Computed values

| Crystal | Space group | Case | Functional | Remark | Result | lab value |
|---|---|---|---|---|---|---|
| GaMgAs | C2, monoclinic | - | DFT-PBEsol | doubtful: the gap is so narrow that the bands may be crossed or inverted | computed band gap 0.13 eV | - |
| B20 RuGe | P213, cubic | Sn-for-Ge substitution (Sn(Ge)), x_Sn = 6.25% | DFT-HSE06 | - | computed widest gap near the Fermi level 0.553 eV; computed gap between filled and empty levels 0.553 eV | undoped RuGe (B20 cubic, P213): band gap 0.15 eV (ceramic, electrical resistivity) |
| LiKS (100) | P4/nmm, tetragonal | 8.5 Å thick film | HISS | - | electron affinity 1.23 eV | - |
| W2TaHfSi2 (110) | Fmm2, orthorhombic | 4.4 Å thick film | DFT-PBEsol | - | density of states within about 0.2 eV of the Fermi level 0.742 states/eV per atom | - |
| Al4GaPAs4 | Imm2, orthorhombic | - | HLE17 | - | mean electron effective mass 0.15 m_e | - |
| W4VSi3 (100) | I4/mcm, tetragonal | 9.6 Å thick film | DFT-PBEsol | - | work function 4.79 eV | - |
| W2SrO6 (010) | C2/m, monoclinic | 4.4 Å thick film | DFT-PBEsol | - | electron affinity 3.88 eV | - |
| VCa3N3 (001) | Cmcm, orthorhombic | 10.0 Å thick film | DFT (LDA) | - | ionization energy 2.43 eV | - |
| WO2 | Fm-3m, cubic | - | DFT-r2SCAN | - | volume 9.8 Å³/atom | WO2 (P21/c): volume 11.09 Å³/atom (diffraction) |
| Ba2Au3Sn4As | P-4m2 | neutral Sn vacancy (site 2 of 3), 30-atom cell, from the pure elements | SG4 | doubtful: it includes the strain energy of another functional's geometry | formation energy 1.59 eV | - |
| Ag2TeS2Se (010) | Cmc21, orthorhombic | 12.6 Å thick film | MS1 | - | electron affinity 4.07 eV | - |
| HfP2S6 | Fdd2, orthorhombic | Si-for-P substitution (Si(P)), 1-in-8 replacement | r2SCAN+D3(BJ)-ATM | - | substitution energy 0.28 eV | - |
| Nb2WCo9 | P4/mmm | - | DFT-r2SCAN | - | density of states within about 0.4 eV of the Fermi level 0.786 states/eV per atom | - |
| HgFr2F6 | Fm-3m, cubic | - | r2SCAN+SOC | doubtful: the average over energy may be far from the value at the Fermi level itself, and can even change the other way | density of states within about 0.4 eV of the Fermi level 0.617 states/eV per atom | - |
| In5YCa4 (110) | P4/mmm, tetragonal | 8.0 Å thick film | SevenNet-l3i5 (machine-learned potential) | - | surface energy 0.48 J/m2 | - |
| A15 Nb3Al | Pm-3n | Rh substituting for Nb, 1 in 24 | DFT-HSE06 | - | density of states within about 0.4 eV of the Fermi level 0.806 states/eV per atom | - |